Simulation summary

Formula, Space group, System, Method, Remark, Result, measured
tetragonal Ti6IrPd, "I4/mmm, No. 139", -, PET-OMat-S (machine-learned potential), -, volume 16.1 Å³ per atom, -
LiNbRhIn, F-43m, -, DFT (PBEsol), -, lowest optical phonon at the zone centre (negative if imaginary) 181.4 cm⁻¹; birefringence (extraordinary less ordinary index) 0.000, -
MgNi, P4/mmm, -, DFT (PBEsol), without LO-TO splitting, highest zone-center phonon frequency 292 cm⁻¹, -
tetragonal Sr4Sb2O, "I4mm, No. 107", [001] axis strained uniaxially by -2%, r2SCAN meta-GGA, -, "energy relative to the unstrained cell 2.083 meV/atom; uniaxial stress, positive in tension -1.239 GPa", -
orthorhombic GaAl2P3, "Imm2, No. 44", [100] axis strained uniaxially by -1%, r2SCAN meta-GGA, -, volume 20.3 Å³ per atom, -
orthorhombic Hg3ZnSeTe3, "Pmm2, No. 25", -, GAM, without LO-TO splitting, highest zone-center phonon frequency 143 cm⁻¹, -
orthorhombic Zn2GeO4, "Imma, No. 74", -, r2SCAN meta-GGA, without LO-TO splitting, highest zone-center phonon frequency 776 cm⁻¹, Zn2GeO4 (R-3): highest zone-centre phonon = 802 cm⁻¹ (micro-Raman)
monoclinic Mg2TaN3, "C2/m, No. 12", -, DFT (PBEsol), -, hole mass (harmonic mean over directions) 0.503 m_e; shear modulus (Hill average) 142.8 GPa; Young's modulus (Hill average) 343.9 GPa; energy relative to the C2/c structure -28.74 meV/atom; Poisson's ratio (Hill average) 0.204, -
Ti2CuGe, P4/mmm, -, HSEsol, -, density of states within about 0.2 eV of the Fermi level 0.676 states/eV per atom; mean Fermi velocity 3.422 10⁵ m/s, -
tetragonal Mo2Ge, "P4/nmm, No. 129", using the Ti2Ge cell parameters, r2SCAN meta-GGA, -, density of states within about 0.2 eV of the Fermi level 0.748 states/eV per atom, -
tetragonal NbRh3In2, "P4/mmm, No. 123", -, HSE06 hybrid DFT, -, calculated band gap 0.00 eV, -
tetragonal SrAgLaIn, "P4mm, No. 99", using the SrMgLaIn cell parameters, LAK, doubtful, mean Fermi velocity 3.121 10⁵ m/s, -
tetragonal Ca2MgNP, "P4/mmm, No. 123", -, SevenNet-0 (machine-learned potential), without LO-TO splitting, highest zone-center phonon frequency 450 cm⁻¹, -
CaScRh2, P4/mmm, -, r2SCAN meta-GGA, -, resistivity at 300 K 3.5 μΩ cm, -
HfAuAl, F-43m, -, PET-OMat-S (machine-learned potential), -, formation energy -0.53 eV per atom, -
rhombohedral InAl4PAs4, "R3m, No. 160", -, HSE06 hybrid DFT, -, calculated band gap 1.49 eV, -
tetragonal InAlAsBi, "P-4m2, No. 115", using the InAlAsSb cell parameters, r2SCAN meta-GGA, -, mean distance to the nearest neighbour 2.596 Å; mean distance from the Bi site to its 4 nearest neighbours 2.747 Å, -
rhombohedral Ni4Cu3, "R3, No. 146", -, DFT (PBEsol), -, net magnetic moment 0.19 μB per atom, -
cubic Co4Hf3V, "Im-3m, No. 229", -, HSE06 hybrid DFT, -, density of states within about 0.4 eV of the Fermi level 0.378 states/eV per atom; spin polarisation near the Fermi level 39.85 %; shear modulus (Hill average) 89.32 GPa; Young's modulus (Hill average) 220.4 GPa; highest zone-centre vibration of the computed cell 222.9 cm⁻¹; largest spin moment on one atom 1.693 μB, -
orthorhombic Zr5Mo, "Cmmm, No. 65", -, PET-MAD-S 1.6 (machine-learned potential), -, bulk modulus 93 GPa, -
monoclinic SrAl4S7, "C2/c, No. 15", [010] axis strained uniaxially by +1%, LMBJ, -, calculated smallest direct gap 3.980 eV, -
cubic BaLu2O4, "Fd-3m, No. 227", -, PET-OMat-S (machine-learned potential), -, elastic constant C11 106.3 GPa; elastic constant C12 114.9 GPa; elastic constant C44 -43.32 GPa, -
hexagonal LiBrF2, "P63/mmc, No. 194", -, rMGGAC, -, hole mass (harmonic mean over directions) 1.051 m_e, -
tetragonal Cs2SeI4, "I4/mmm, No. 139", ε_biax = +2.4% in the (001) plane, HSE06 hybrid DFT, -, calculated band gap 2.58 eV, -